Bi2FeTi3Sc3 (space group No. 189) | PET-OMat-S (machine-learned potential) | volume 20.7 Å^3/atom
Al2V5 (space group No. 12) | PBEsol | volume 13.6 Å^3/atom
Si6Ge5C (space group P31m) | PET-MAD-S 1.6 (machine-learned potential) | volume 19.0 Å^3/atom
Au3Ni4 (space group No. 139) | r2SCAN | volume 13.6 Å^3/atom
Ga4InP5 (space group No. 119) | PBEsol | volume 21.1 Å^3/atom
Ga3InTeSe2S (space group No. 6) | HSE06+D3 | volume 26.8 Å^3/atom
AlCu2 (space group No. 141) | r²SCAN+D3(BJ)-ATM | volume 12.2 Å^3/atom
Zn5HgS6 (space group P1) | r²SCAN+D3(BJ) | volume 18.3 Å^3/atom
At (space group No. 64) | rVV10 | volume 45.2 Å^3/atom
CdBaO2 (space group No. 62) | r2SCAN | volume 17.0 Å^3/atom [experimental value: volume 16.86 Å³/atom (diffraction)]
MoReNb4 (space group No. 10) | PBEsol | volume 16.5 Å^3/atom
Zn6HgCdTe3Se5 (space group No. 8) | r2SCAN | volume 26.4 Å^3/atom
InAl2Cu9 (space group No. 71) | PBEsol | volume 12.5 Å^3/atom
Au6In3Sb2 (space group P21/c) | PET-OMat-S (machine-learned potential) | volume 22.7 Å^3/atom
chalcopyrite CuBSe2 (space group No. 122) | HSE06 | volume 17.0 Å^3/atom
In2Sc6O (space group No. 225) | PBEsol | volume 19.4 Å^3/atom
ScHfPd4Pt2 (space group P-4m2) | PBEsol | volume 15.4 Å^3/atom
BiNO4 (space group No. 39) | rVV10 | volume 13.6 Å^3/atom
Pd4PtMg (space group No. 65) | PBEsol | volume 14.8 Å^3/atom
W2Ta (space group No. 11) | PBEsol | volume 16.2 Å^3/atom
Sr3BaO8 (space group No. 71) | HSE06 | volume 14.7 Å^3/atom
Ba3SiS3O2 (space group No. 35) | PBEsol+D4 | volume 24.3 Å^3/atom
Sc8Se6Te3S3 (space group No. 10) | HSE06+D3 | volume 25.5 Å^3/atom
Y2SSeH2 (space group No. 164) | r²SCAN+rVV10 | volume 15.8 Å^3/atom
Sn2InCu6Pd6 (space group No. 12) | PET-MAD-S 1.6 (machine-learned potential) | volume 14.8 Å^3/atom
AuSb (space group P21/m) | PBEsol | volume 21.8 Å^3/atom
TeSe (space group P212121) | PET-OMAD-S (machine-learned potential) | volume 27.9 Å^3/atom
Sr3Na3P2Sb (space group No. 189) | PBEsol | volume 26.7 Å^3/atom
NiCs2Br5 (space group No. 107) | PBEsol | volume 35.5 Å^3/atom
MnNiSTe (space group R3m) | r²SCAN+rVV10 | volume 20.4 Å^3/atom
Y2Pt6Si (space group R-3m) | PBEsol | volume 17.3 Å^3/atom
GaPbF5 (space group No. 15) | SevenNet-0 (machine-learned potential) | volume 16.6 Å^3/atom